DFT results

[DFT-r2SCAN] AsAu2Ca2Sb (P3m1), +1% (0001) biaxial strain: average volume per atom = 24.3 Å3/atom
[DFT-HSE06] In3NaSb2Te2 (P-4m2), lattice fixed to that of AgIn3Sb2Te2: calculated minimum direct energy gap = 1.108 eV
[HSE06+D3(BJ)] C4H6N4O3Se2 (P-1): electron effective mass = 2.59 m0
[PET-MAD-S 1.6 (machine-learned potential)] Hf3PtSb2Zr3 (P-62m): average volume per atom = 21.7 Å3/atom
[PBEsol+DMFT] Ta4Mo3 (P6/mmm): maximum PM-phase persistent d-shell moment = 0.093 μB, largest instantaneous d-shell magnetic moment = 1.742 μB, ratio of the quasiparticle effective mass to the band mass = 1.030
[PET-OMat-S (machine-learned potential)] AgAuNi6 (P4/mmm): frequency of the lowest Γ-point optical mode (negative values denote imaginary frequencies) = 105.0 1/cm
[DFT-r2SCAN] Ta2V3W (R-3m), -2% biaxial strain in the (11-20) plane: E_strained − E_unstrained = 14.84 meV atom⁻¹, mean in-plane stress σ_∥ (positive = tensile) = -7.906 GPa
[vdW-DF2] Hg4P2BrCl (I-4) (remark: doubtful: it includes the strain energy of another functional's geometry): formation energy = -0.03 eV atom⁻¹
[DFT-PBEsol] Al2GaIn3N5Sb (Cm) (remark: doubtful): D(E) averaged from about 0.4 eV below to about 0.4 eV above E_F = 0.193 states/eV per atom
[rSCAN] Al2S4Sr (I422), lattice fixed to that of BaAl2S4: calculated minimum direct energy gap = 4.337 eV
[HSE06+D3] Cl3Ge (R-3): average volume per atom = 33.0 Å3/atom
[r2SCAN-L] Al3Cu2IrTi3 (P-62m), under an applied pressure of 12 GPa: D(E) averaged from about 0.2 eV below to about 0.2 eV above E_F = 0.757 states/eV per atom
[DFT-HSE06] Cd4Se7TeZn4 (P3m1), +6.75% shear, axes [11-20] and [0001]: calculated minimum direct energy gap = 0.728 eV, E_strained − E_unstrained = 6.259 meV atom⁻¹, shear stress τ = 1.095 GPa
[DFT-PBEsol] Al4Au3GeLa2 (P-4m2), uniaxial strain ∥ [100]: -2%: D(E) averaged from about 0.2 eV below to about 0.2 eV above E_F = 0.381 states/eV per atom, E_strained − E_unstrained = 2.342 meV atom⁻¹, uniaxial normal stress (compression negative) = -1.983 GPa
[DFT-PBEsol] CaO6Y2Zr (R3), +6.75% shear, axes [0001] and [11-20]: E_strained − E_unstrained = 12.26 meV atom⁻¹, shear stress τ = 4.195 GPa
[PET-MAD-S 1.6 (machine-learned potential)] Ge4SSe2Te (R3m): compression modulus = 32 GPa
[DFT-PBEsol] Mn3Co4Ga (Cmmm): calculated band gap = 0.00 eV
[DFT-r2SCAN] Ge3O8Pb5 (Cm): electron effective mass = 0.61 m0
[DFT-HSE06] Ba2LaAcO4Br2 (Amm2), on the lattice of Ba2LaAcO4I2: onset of the high-absorption region (α ≥ 10/μm) = 5.557 eV, reflectance at 589 nm = 8.971 %, real part of the complex refractive index at 589 nm = 1.855, extinction coefficient k at 589 nm = 0.000, real part of the complex refractive index at 193 nm = 2.471, extinction coefficient k at 193 nm = 0.438
[DFT-r2SCAN] Al2AsGa2N3 (Cm): average volume per atom = 13.5 Å3/atom
[DFT-PBEsol] RhV (Cmmm), -3% (001) biaxial strain: average volume per atom = 12.7 Å3/atom; vs lab value: unstrained RhV (P4/mmm): volume 13.58 Å³/atom (diffraction)
[DFT-r2SCAN] Cr2RhTa3 (P4/mmm): average volume per atom = 15.1 Å3/atom
[vdW-DF] KSrGeO3F (P-6m2): electron effective mass = 0.57 m0
[MN12-SX] Al6Si5 (R-3c), uniaxial strain ∥ [0001]: +1%: calculated band gap = 1.02 eV